At the LDA level, hexagonal YRu$_{3}$Si$_{2}$ (No. 191) (-1.5% isotropic strain within the (11$\bar{2}$0) plane) shows a density of electronic states g(E) within roughly 0.2 eV on either side of the Fermi level of 0.869 states/eV per atom, an energy relative to the unstrained structure of 7.331 meV per atom and an average in-plane normal stress (+ tensile, − compressive) of -5.485 GPa. According to WC, orthorhombic BaSrHfTiO$_{6}$ (No. 47) ([001] axis strained uniaxially by -1%) has a theoretical minimum direct band gap of 2.455 eV. At the PET-OMAD-S+D3(BJ) (machine-learned potential) level, tetragonal InGaY$_{2}$N$_{4}$ (No. 111) shows a bulk modulus of 134 GPa. According to SevenNet-0 (machine-learned potential), cubic GeTe has a mean atomic volume of 27 Å³/atom. Experiment gives it a volume of 26.81 Å³/atom (diffraction). According to PBE+D3(BJ), trigonal ordered MoS$_{1.5}$Te$_{0.5}$ (No. 156) ([0001] axis strained uniaxially by -1.5%) has a lowest zone-centre optic mode frequency (negative when imaginary) of 38.31 cm^-1. According to PBE0@PBE, monoclinic SiGe$_{5}$ (No. 4) has a theoretical minimum direct band gap of 1.784 eV. At the rigid-ion Morse (force field) level, tetragonal rutile SnO$_{2}$ (+1% isotropic strain within the (001) plane) shows an energy relative to the unstrained structure of 2.982 meV per atom and an average in-plane normal stress (+ tensile, − compressive) of 3.938 GPa. According to r2SCAN, orthorhombic Cd$_{2}$PbSnS$_{4}$ (No. 65) has a mean atomic volume of 23 Å³/atom. At the PBEsol level, rhombohedral CaCN$_{2}$ (No. 166) ([11$\bar{2}$0] axis strained uniaxially by +2.4%) shows a hole effective mass (harmonic mean over directions) of 0.866 mₑ. According to PET-MAD-S 1.6+D3(BJ) (machine-learned potential), YScGaN3 (Pmmm) has a modulus of rigidity (Hill average) of 100.6 GPa, an aggregate Young's modulus Y (VRH) of 256.3 GPa, a Voigt-Reuss-Hill Poisson ratio ν$_{VRH}$ of 0.274, a polycrystalline longitudinal sound velocity of 7.502 km s⁻¹, a transverse sound velocity v$_{t}$ of the polycrystalline aggregate of 4.185 km s⁻¹ and a Debye temperature from elastic constants of 608.7 K. According to optB86b-vdW, tetragonal FeBrCl (No. 129) has a maximum local spin moment of 3.487 μB. At the HSE06 level, rhombohedral YC$_{3}$O$_{6}$H$_{3}$ (No. 160) shows a theoretical band-gap energy of 5.7 eV. At the LDA+U level, trigonal Ba$_{3}$NiTa$_{2}$O$_{9}$ (No. 164) shows a magnetization M of 0.1 μB per atom. According to PET-OMat-S (machine-learned potential), monoclinic TiNi$_{3}$GeSi$_{3}$ (No. 6) (+4.5% isotropic strain within the (001) plane) (remark: doubtful: it relaxed to a cell whose proportions differ from the given one's by over 8%) has an energy relative to the unstrained structure of 13.92 meV per atom and an average in-plane normal stress (+ tensile, − compressive) of 2.564 GPa. According to revPBE+SOC, tetragonal Sr$_{2}$MgWO$_{6}$ (No. 87) (-1% isotropic strain within the (001) plane) has a mean atomic volume of 13 Å³/atom. According to PBEsol, triclinic Ge$_{2}$SiCN$_{4}$O$_{2}$ (No. 1) has a hole effective mass (harmonic mean over directions) of 1.584 mₑ.